{"formula": "CdMg4SeTe4", "sg": "I4/mmm, #139", "case": "at a pressure of 4 GPa", "xc": "DFT-PBEsol", "V/N [Å^3/atom]": 23}
{"formula": "CdS", "sg": "R3m", "xc": "SevenNet-l3i5+D3(BJ) (machine-learned potential)", "V/N [Å^3/atom]": 25, "measured": "CdS (F-43m): volume 24.81 Å³/atom (diffraction)"}
{"formula": "CaNiAlSi2", "sg": "I-4m2, #119", "xc": "mBEEF", "V/N [Å^3/atom]": 16}
{"formula": "WAlB4", "sg": "P6/mmm, #191", "xc": "MS-PBEl", "V/N [Å^3/atom]": 9}
{"formula": "Ca3CoC4", "sg": "C2/m, #12", "case": "under biaxial strain of -0.5% in the (100) plane", "xc": "hybrid DFT (HSE06)", "V/N [Å^3/atom]": 15}
{"formula": "Mn4Al3Si", "sg": "P4/mmm", "xc": "DFT-PBEsol", "V/N [Å^3/atom]": 12}
{"formula": "Ti2Sn3S7Se3", "sg": "P3m1", "case": "-0.75% uniaxial strain along [11-20]", "xc": "HSE06+D3(BJ)", "V/N [Å^3/atom]": 21}
{"formula": "CaMg7", "sg": "P-6m2, #187", "xc": "MEAM (force field)", "V/N [Å^3/atom]": 25}
{"formula": "LaRuSn", "sg": "P4/nmm, #129", "xc": "BEEF-vdW", "V/N [Å^3/atom]": 26}
{"formula": "BiTe2", "sg": "C2/m, #12", "xc": "rVV10", "V/N [Å^3/atom]": 36}
{"formula": "AlVO4", "sg": "F-43m", "xc": "B1WC", "V/N [Å^3/atom]": 21}
{"formula": "Sc3As2S", "sg": "Immm, #71", "xc": "PET-MAD-S 1.6 (machine-learned potential)", "V/N [Å^3/atom]": 20}
{"formula": "In3GaAsSb3", "sg": "R3m, #160", "xc": "HISS", "V/N [Å^3/atom]": 31}
{"formula": "PbS2 (lead(IV) sulfide)", "sg": "I4/mcm, #140", "xc": "DFT (LDA)", "V/N [Å^3/atom]": 22}
{"formula": "Sc2Pd4ZnGa", "sg": "P4/mmm", "xc": "DFT (r2SCAN)", "V/N [Å^3/atom]": 16}
{"formula": "InGa2Al3As4Sb2", "sg": "Cm, #8", "xc": "DFT (r2SCAN)", "V/N [Å^3/atom]": 26}
{"formula": "Ti4Ta4Se3S", "sg": "I4mm, #107", "xc": "r²SCAN+D3(BJ)", "V/N [Å^3/atom]": 18}
{"formula": "LaNiO2", "sg": "P4/mmm, #123", "case": "under biaxial strain of -1% in the (100) plane", "xc": "DFT-PBEsol", "V/N [Å^3/atom]": 12}
{"formula": "CdHg2MgTe4", "sg": "I-4, #82", "xc": "hybrid DFT (HSE06)", "V/N [Å^3/atom]": 35}
{"formula": "PtGe2 (platinum digermanide)", "sg": "Pnnm, #58", "xc": "SG4", "V/N [Å^3/atom]": 17, "measured": "volume 17.39 Å³/atom (diffraction)"}
{"formula": "ordered Cd0.75Zn0.25O", "sg": "P-43m, #215", "xc": "DFT (LDA)", "V/N [Å^3/atom]": 15}
{"formula": "YBrCl2", "sg": "P1, #1", "xc": "rVV10", "remark": "doubtful: it relaxed to a cell whose proportions differ from the given one's by over 8%", "V/N [Å^3/atom]": 32}
{"formula": "Zr2Ge", "sg": "I4/mcm, #140", "xc": "DFT (LDA)", "V/N [Å^3/atom]": 19}
{"formula": "ZnO (zinc oxide)", "sg": "P6_3mc, #186", "case": "under biaxial strain of -0.5% in the (11-20) plane", "xc": "r²SCAN+D4", "V/N [Å^3/atom]": 12}